WNCl, sheet by GGA-PBEsol → density of states within about 0.2 eV of the Fermi level 0.455 states/eV per atom
ordered Al0.5Ga0.5N (P3m1, #156), -1% [1-100] uniaxial strain by GGA-PBE → static permittivity 10
matlockite-type BaFI (P4/nmm), -1.5% uniaxial strain along [110] by r²SCAN → mean electron mass 0.48 electron masses
HfZrO3Te, ultrathin sheet, uniaxial strain of +1% parallel to the shortest primitive vector by GGA-PBEsol → lattice constant a 3.244 Å, lattice constant b 3.975 Å, mean distance to the nearest neighbour 2.168 Å, height between the outermost atoms 5.679 Å, shortest distance from Zr to its first shell of neighbours 2.095 Å, longest distance from Zr to its first shell of neighbours 2.287 Å
FePtNi (P3m1), +2% biaxial strain in the (0001) plane, other dimensions held by GGA-PBEsol → net moment 1.3 μB per atom
NbRuNiSi2 (I-4m2, #119), in the ZrRuNiSi2 lattice by LDA → density of states within about 0.2 eV of the Fermi level 0.597 states/eV per atom
CoNi3Si4 (Pm, #6), +4.5% biaxial strain parallel to (010) by rSCAN → density of states within about 0.2 eV of the Fermi level 0.347 states/eV per atom
ordered GaSb0.75As0.25 (P-43m, #215), +2% [001] uniaxial strain by LDA → volume 27 Å³ per atom
PbSnBr6 (P312, #149) by r2SCAN+D3(BJ) (remark: without LO-TO splitting) → top optical phonon 203 cm⁻¹
β-copper(I) chloride by PW91 (remark: without LO-TO splitting) → top optical phonon 244 cm⁻¹ [experiment: CuCl (F-43m): highest zone-centre phonon = 166 cm⁻¹ (4.2 K, inelastic neutron scattering)]
Ga2AsCl (Pmn21, #31), +2% biaxial strain parallel to (001) by GGA-PBEsol → volume 27 Å³ per atom
wurtzite AlN (P63mc), -0.8% uniaxial strain along [0001] by LDA → volume 10 Å³ per atom [experiment: unstrained AlN (P63mc): volume = 10.43 Å³/atom (diffraction)]